When Ga3ScO6 [Cm] is calculated with TPSS (remark: doubtful), the direction-averaged hole mass mh (harmonic mean) is 1.042 m_e.
When HgZn5Se6 [Pm] (+1% biaxial strain in the (001) plane) is calculated with Stillinger-Weber (force field), the volume is 23.9 Å³ per atom.
We ran PW91 on an isolated sheet of niobium(IV) oxide (uniaxial ε = +0.8% along the shortest lattice translation) (remark: doubtful: the cells may differ in a second way, such as a distortion that only some of them made, so their differences needn't come from the stated change) and found that its DOS within ~0.2 eV of EF is 0.682 states/eV per atom.
When VCrBa2S6 [P-3m1] is calculated with PET-OMat-S (machine-learned potential), the lowest zone-center optical phonon frequency (negative if imaginary) is -107.5 cm^-1.
When Fe7Ni [P-6m2] (-3% uniaxial strain along [0001]) is calculated with DFT-PBEsol, the unit-cell parameter a is 2.446 Å, the cell parameter along the c axis is 15.06 Å, the density ρ is 9.569 g/cm³, the nearest-neighbor distance averaged over all atoms is 2.340 Å, the shortest Fe–neighbor distance in the first coordination shell is 2.322 Å and the longest Fe–neighbour distance in the first coordination sphere is 2.446 Å.
When unstrained Cu2O (cuprite, Pn-3m) is measured, the band gap is 2.17 eV. We ran PBE0 on cuprite red copper oxide (+2% (111) biaxial strain) and found that its calculated lowest direct band-gap energy E_dir is 2.679 eV.
In experiments on unstrained SiO2 (hexagonal), the density is 2650 kg/m³, or 2.65 g/cm³ (298 K). When SiO2 [Ima2] (+1.6% biaxial strain in the (001) plane) is calculated with DFT-PBEsol, the density ρ is 1.762 g/cm³, the nearest-neighbor distance averaged over all atoms is 1.620 Å, the shortest Si–neighbor distance in the first coordination shell is 1.616 Å and the longest Si–neighbour distance in the first coordination sphere is 1.629 Å.
When Mn2PdZn [P4/mmm] (-0.5% biaxial strain in the (001) plane) is calculated with PET-OMat-S (machine-learned potential), the strain-induced change in total energy is 0.221 meV atom⁻¹ and the average of the two in-plane principal stresses (tension taken as positive) is -0.476 GPa.
We ran optB88-vdW on SnAl2ZnO6 [P-3m1] (remark: doubtful: it includes the strain energy of another functional's geometry) and found that its E_form is -2.42 eV/atom.
When CuMgO2 [P-6m2] is calculated with AM05 (remark: doubtful: a missing or small moment may come from starting with too little spin, or none), the DOS within ~0.2 eV of EF is 0.453 states/eV per atom and the average band velocity magnitude at EF is 2.940 10⁵ m/s.
We ran PBE+D3(BJ) on AlB3N4 [P-6m2] (under an applied pressure of 0.5 GPa) and found that its unit-cell parameter a is 2.708 Å, its density ρ is 2.287 g/cm³, its nearest-neighbor distance averaged over all atoms is 1.564 Å, its shortest Al–neighbor distance in the first coordination shell is 1.564 Å, its longest Al–neighbour distance in the first coordination sphere is 1.564 Å and its relative change in volume ΔV/V0 is -1.700 %.
When Mo2S3Se [Imm2] (-1.5% biaxial strain in the (001) plane) is calculated with PBE+D3(BJ), the longest S–neighbour distance in the first coordination sphere is 2.411 Å and the relative change in the (001) interplanar spacing is 0.447 %.
We ran PET-MAD-S 1.6 (machine-learned potential) on Sn3HfO8 [I-42m] (under an applied pressure of 10 GPa) and found that its volume is 10.8 Å³ per atom.
When ordered Sc0.75In0.25N [R-3m] (-2% (0001) biaxial strain) is calculated with DFT-PBEsol, the unit-cell parameter a is 3.143 Å, the cell parameter along the c axis is 31.42 Å, the density ρ is 5.667 g/cm³, the nearest-neighbor distance averaged over all atoms is 2.224 Å, the shortest In–neighbor distance in the first coordination shell is 2.284 Å and the longest In–neighbour distance in the first coordination sphere is 2.284 Å.
We ran DFT-PBEsol on ordered In0.5Al0.5 [Pm-3m] (remark: without LO-TO splitting) and found that its highest phonon wavenumber at q = 0 (without LO–TO splitting) is 163 cm^-1.
In experiments on unstrained GaCo2Ti (L2_1, Fm-3m), the saturation moment per atom is 0.188 μB. When GaCo2Ti [P4/mmm] (fixed TiCo2Al cell) is calculated with DFT-PBEsol, the net magnetic moment μ is 0.17 μB per atom.